DFT results

optB88-vdW gives the hafnium titanate(001) surface (C2/m, No. 12) (13.0 Å film) an ionization energy of 8.38 eV.
RPBE predicts that the InAlPAs(010) surface (Cc, No. 9) (12.2 Å film) (remark: doubtful: it includes the strain energy of another functional's geometry) has a surface energy σ of 0.52 J/m2.
DFT-LDA gives Sn replacing Ga (SnGa) in Sc2InGaO6 (R3, No. 146) (1 in 4) (remark: doubtful: it includes the strain energy of another functional's geometry) an energy of substitution of 2.43 eV.
GGA-PBEsol predicts that MgCu2ZnO4 (Pmmm, No. 47) (remark: doubtful: the cell and its end members may not have kept one structure) has a mixing energy relative to Mg3ZnO4 and Cu3ZnO4 in the Pmmm structure of -32.15 meV atom⁻¹.
AM05 predicts that a neutral Li vacancy in NaLiY2Se4 (C2/m) (32-atom cell, from the pure elements) (remark: doubtful: it includes the strain energy of another functional's geometry) has a formation energy E_f of 3.07 eV.
Experiment gives PbS (Fm-3m) a band gap of 0.41 eV (bulk). PBE0 gives rock-salt lead monosulfide a theoretical widest band gap in the vicinity of the Fermi level of 1.631 eV and a theoretical ε(lowest unoccupied) − ε(highest occupied) of 1.631 eV.
PBE0@PBE predicts that a 2D sheet of WMoS4 (Pmmn, No. 59) (1 layer) has an electron affinity (EA) of 3.44 eV.
GGA-PBEsol gives the Au4Al(10-11) surface (R-3m, No. 166) (5.1 Å film) an E_vac − EF of 4.86 eV.
revPBE gives the AuAg2(10-11) surface (P-3m1, No. 164) (4.8 Å film) (remark: doubtful: it includes the strain energy of another functional's geometry) a surface energy σ of 0.53 J/m2.
GGA-PBE predicts that Ge5Si2C3 (R3m, No. 160) has an electronic density of states near the Fermi level (within about 0.2 eV) of 0.184 states/eV per atom.
In experiments on GaSb (zinc blende, F-43m), the electron affinity is 4.06 eV. GGA-PBEsol gives the wurtzite gallium(III) antimonide(11-20) surface (P63mc, No. 186) (4.3 Å film) an electron affinity (EA) of 3.85 eV.
HSE predicts that HfZr2VN4 (Cmmm, No. 65) has a theoretical energy band gap of 0.00 eV.
GGA-PBEsol gives Hf4AgZnAl4Ga2 (P-1) an electronic density of states near the Fermi level (within about 0.4 eV) of 0.536 states/eV per atom and a mixing energy relative to Hf4AgZnAl6 and Hf4AgZnGa6 in the C2/m structure of -6.731 meV atom⁻¹.
GGA-PBE gives the chalcopyrite zinc germanium diphosphide(110) surface (I-42d, No. 122) (5.8 Å film) an ionization energy of 5.35 eV.
DFT-LDA gives the Mn3Sn(0001) surface (P63/mmc, No. 194) (8.5 Å film) an electronic density of states near the Fermi level (within about 0.2 eV) of 1.497 states/eV per atom, a spin polarisation near the Fermi level of 22.07 % and a largest single-site spin moment (m_max) of 2.316 μB.
GGA-PBE predicts that C substituting for N (site 5 of 8) in Si3Ge3N8 (Pm) (6.25% C) has a net spin magnetisation per cell of 0.999 μB and a largest single-site spin moment (m_max) of 0.356 μB.
r²SCAN predicts that Zr replacing La (ZrLa) in LaTiNO2 (I212121, No. 24) (1 in 6) has a lattice parameter along the a axis of 5.622 Å, a b of 5.569 Å, a c of 7.762 Å, an average bond length at the dopant site (5 nearest neighbors) of 2.171 Å and an atomic volume change ΔΩ/Ω0 of -1.270 %.
GGA-PBEsol predicts that the (111) surface of L12 NbZn3 (Pm-3m) (4.5 Å film) has an electronic density of states near the Fermi level (within about 0.2 eV) of 0.886 states/eV per atom.
SevenNet-l3i5+D3(BJ) (machine-learned potential) gives Zr2GeSiO8 (I-4, No. 82) a cell volume per atom of 10.3 Å3/atom.
In the lab, CuZn (Pm-3m) shows a volume of 12.77 Å³/atom (diffraction). GGA-PBEsol predicts that CuZn (R-3m, No. 166) has a cell volume per atom of 12.4 Å3/atom.
r²SCAN gives the (010) surface of Ga2InP2As (Imm2) (18.0 Å film) a surface energy σ of 0.86 J/m2.
GGA-PBE gives the Ga5P2As2Sb(11-20) surface (R3m, No. 160) (8.1 Å film) an electron affinity (EA) of 3.95 eV.
PET-OMat-S (machine-learned potential) gives the (111) surface of L12 TaCo3 (Pm-3m) (8.3 Å film) a surface energy σ of 2.41 J/m2.
In experiments on TaN (hexagonal), the formation enthalpy is -251 kJ/mol, or -1.3 eV/atom (298 K). GGA-PBE gives tantalum(III) nitride (P-6m2, No. 187) a formation energy of -1.15 eV atom⁻¹.